Calculations on Mg6ZnO7 (space group R-3m) (-1.6% uniaxial strain parallel to [0001]) with DFT-PBE yield a harmonic mean of the directional hole effective masses of 2.286 mₑ, a strain energy per atom of 2.510 meV atom⁻¹ and an axial stress under uniaxial loading (tensile positive) of -4.920 GPa.
With DFT-PBE, we obtain for CdZn3STe3 (space group Pmm2) (remark: doubtful) a harmonic mean of the directional hole effective masses of 0.480 mₑ.
Calculations on Cd5HgS6 (space group P3m1) (+2.25% shear strain between [0001] and [11-20]) with GLLB-SC yield a harmonic mean of the directional hole effective masses of 0.418 mₑ.
Calculations on β-copper(I) aluminate ((010) in-plane biaxial strain of +3%, no out-of-plane cell relaxation) with DFT-PBEsol (remark: doubtful) yield a harmonic mean of the directional hole effective masses of 5.601 mₑ. When unstrained CuAlO2 (delafossite 3R, R-3m) is measured, the hole mass is 0.9 m_e (single crystal, in the basal plane, 300 K, ARPES).
Calculations on a 2D sheet of gold monochloride (biaxial in-plane strain ε = -1%) with PBE+D3 yield a harmonic mean of the directional hole effective masses of 0.365 mₑ, a strain energy per atom of 0.861 meV atom⁻¹ and a mean in-plane stress (σxx + σyy)/2 (negative in compression) of -0.199 N/m.
With DFT-PBE, we obtain for Hf2ZrO6 (space group P-3m1) a harmonic mean of the directional hole effective masses of 0.720 mₑ.
Calculations on Sr2TiSnO6 (space group I4/m) ((001)-plane biaxial strain: +1.2%) with optB88-vdW (remark: doubtful) yield a harmonic mean of the directional hole effective masses of 1.907 mₑ.
With DFT-PBEsol, we obtain for ZnIn2Se4 (space group Aem2) (remark: doubtful) a harmonic mean of the directional hole effective masses of 0.223 mₑ.
Calculations on a 2D sheet of SnGeSe2 (biaxial in-plane strain ε = +4.8%) with PW91 yield a harmonic mean of the directional hole effective masses of 0.608 mₑ, a strain energy per atom of 26.16 meV atom⁻¹ and a mean in-plane stress (σxx + σyy)/2 (negative in compression) of 1.641 N/m.
Calculations on a 2D sheet of W2MoS6 (biaxial in-plane strain ε = -0.5%) with GFN1-xTB (tight binding) (remark: doubtful) yield a harmonic mean of the directional hole effective masses of 0.779 mₑ.
With DFT-PBEsol, we obtain for Lu2Si2O7 (space group C2/m) (+2% biaxial strain in the (010) plane) a harmonic mean of the directional hole effective masses of 2.132 mₑ, a strain energy per atom of 7.674 meV atom⁻¹ and an average in-plane stress (σxx + σyy)/2 (tensile > 0) of 5.111 GPa.
With DFT-PBE, we obtain for zinc-blende AlAs (space group F-43m) (-1.5% uniaxial strain along [111]) a harmonic mean of the directional hole effective masses of 0.231 mₑ, a strain energy per atom of 2.065 meV atom⁻¹ and an axial stress under uniaxial loading (tensile positive) of -1.839 GPa.